DFT results

GGA-PBE run on ClINa6O2 (No. 123) finished: lattice parameter a = 4.640 Å, c lattice constant = 9.282 Å, density = 2.761 g/cc, mean NN distance = 2.495 Å, mean bond length at the Cl site for 12-fold coordination = 3.231 Å
r²SCAN run on Mg5Zn2O7 (C2/m), Al substituting for Zn, 1 in 6 finished: lattice parameter a = 9.477 Å, unit cell dimension b = 4.239 Å, c lattice constant = 6.685 Å, average nearest-neighbor distance at the 6-coordinate dopant site = 1.971 Å, ΔV_atom/V_atom = 0.834 %
GGA-PBE run on As2CCa3V (No. 187) finished: lattice parameter a = 3.757 Å, c lattice constant = 12.88 Å
PBE+D3(BJ) run on molybdenum vanadium sulfide MoVS4 (No. 187), substitutional scandium on the vanadium site, 1 in 4 finished: lattice parameter a = 3.184 Å, c lattice constant = 11.83 Å, average nearest-neighbor distance at the 6-coordinate dopant site = 2.477 Å, ΔV_atom/V_atom = 2.688 %
GGA-PBEsol run on GaInNSb (No. 156) finished: lattice parameter a = 3.875 Å, c lattice constant = 6.588 Å, density = 6.208 g/cc, mean NN distance = 2.183 Å, minimum interatomic distance = 1.933 Å
GGA-PBEsol run on InS3Sb3Se3, two-dimensional crystal finished: lattice parameter a = 3.905 Å, unit cell dimension b = 6.830 Å, mean NN distance = 2.690 Å, out-of-plane distance between the outermost atoms = 6.514 Å, mean bond length at the S site for 3-fold coordination = 2.714 Å
GGA-PBEsol run on cadmium zinc sulfide Cd6ZnS7 (No. 146) finished: lattice parameter a = 10.78 Å, c lattice constant = 9.985 Å
r²SCAN run on 6R-calcium disilicide finished: lattice parameter a = 3.868 Å, c lattice constant = 30.34 Å; vs expt.: a = 3.855, c = 30.6 Å (C12)
r²SCAN run on tantalum vanadium oxide TaVO5 (No. 62) finished: lattice parameter a = 11.91 Å, unit cell dimension b = 5.560 Å, c lattice constant = 6.985 Å; vs expt.: a = 11.86, b = 5.516, c = 6.928 Å (diffraction, on the paper's own axes)
r²SCAN run on Ge3Pt4Si (No. 6), substitutional silver on the platinum site (site 3 of 4), 6.25% Ag finished: lattice parameter a = 5.791 Å, unit cell dimension b = 3.669 Å, c lattice constant = 6.117 Å, average nearest-neighbor distance at the 10-coordinate dopant site = 2.760 Å, ΔV_atom/V_atom = 0.854 %
GGA-PBEsol run on magnesium zinc oxide MgZnO2 (No. 166), substitutional gold on the zinc site, under -1.5% of biaxial strain in the (0001) plane ({111} on the underlying cubic axes), 12.5% Au finished: lattice parameter a = 2.963 Å, c lattice constant = 15.05 Å, average nearest-neighbor distance at the 6-coordinate dopant site = 2.281 Å, ΔV_atom/V_atom = 2.022 %
GGA-PBEsol run on β-bismuth tetratitanate, substitutional phosphorus on the oxygen site (site 2 of 6), 4.55% P finished: lattice parameter a = 14.95 Å, unit cell dimension b = 3.773 Å, c lattice constant = 10.50 Å, average nearest-neighbor distance at the 2-coordinate dopant site = 2.405 Å, ΔV_atom/V_atom = 4.598 %
GGA-PBEsol run on Au-In-Sn compound AuInSn2, slab cut parallel to the (110) plane, about 7 Å thick (on the ordered crystal's own axes) finished: lattice parameter a = 4.806 Å, unit cell dimension b = 8.134 Å, mean NN distance = 2.991 Å, out-of-plane distance between the outermost atoms = 5.046 Å
r²SCAN run on barium strontium molybdenum oxide Ba3SrMo4O16 (No. 1), substitutional fluorine on the oxygen site (site 16 of 16), 1 in 32 finished: lattice parameter a = 5.511 Å, unit cell dimension b = 7.354 Å, c lattice constant = 10.86 Å, avg. dopant–NN distance = 2.048 Å, ΔV_atom/V_atom = -0.206 %
GGA-PBE run on magnesium diboride (No. 65) finished: lattice parameter a = 3.072 Å, unit cell dimension b = 5.326 Å, c lattice constant = 3.522 Å, density = 2.647 g/cc, mean NN distance = 2.015 Å, mean bond length at the Mg site for 12-fold coordination = 2.500 Å; vs expt.: MgB2 (hexagonal, P6/mmm): density = 2.57 g/cm³ (298 K)
GGA-PBEsol run on In2SSe2, substitutional lead on the indium site (next to 1 S and 3 Se) in a sheet, 25% Pb finished: lattice parameter a = 3.914 Å, unit cell dimension b = 6.808 Å, out-of-plane distance between the outermost atoms = 6.582 Å, average nearest-neighbor distance at the 4-coordinate dopant site = 2.808 Å, per-atom area change ΔA/A0 = 0.770 %